Ga2Al2TeS3Se2 (P1); HSE06; theoretical energy gap: 2.79 eV
Co₂Ni₂Ru (C2/m); PBEsol; theoretical energy gap: 0.00 eV
AlAs₃BGa (P3m1), at a pressure of 10 GPa; HSE06; theoretical energy gap: 1.25 eV
Al₃AsGaN₂P (Pm); LDA; theoretical energy gap: 0.00 eV
CsCuSe (Cmcm), +2.4% uniaxial strain along [100], other dimensions held; PBE0+SOC; theoretical energy gap: 3.37 eV
ordered In₀.₇₅Al₀.₂₅P (Amm2); LDA; theoretical energy gap: 1.08 eV; vs experiment: In0.75Al0.25P (alloy, P63mc): band gap 2.05 eV (nanostructure, 300 K, cathodoluminescence)
NbRh3 (Pm-3m), -3% biaxial strain in the (111) plane; r²SCAN; theoretical energy gap: 0.00 eV
LaPd2Al3 (P6/mmm); r²SCAN; theoretical energy gap: 0.00 eV; vs experiment: band gap 0 eV (a metal, no gap)
PtS₆SnTi (P3m1); PBEsol+DMFT; theoretical energy gap: 0.42 eV
rock-salt SnTe (Fm-3m), uniaxially strained by +1% along [110]; LDA (VWN); theoretical energy gap: 0.00 eV; vs experiment: unstrained SnTe (NaCl type, Fm-3m): band gap 0.18 eV (at L)
ordered Ga₀.₆Al₀.₄As (Imm2); PBEsol; theoretical energy gap: 0.97 eV; vs experiment: Ga0.6Al0.4As (alloy, F-43m): band gap 1.92 eV (film, 296 K, band-edge photoluminescence peak energy, composition by AES)
Ba2Cl5 (Ibam); r²SCAN; theoretical energy gap: 0.00 eV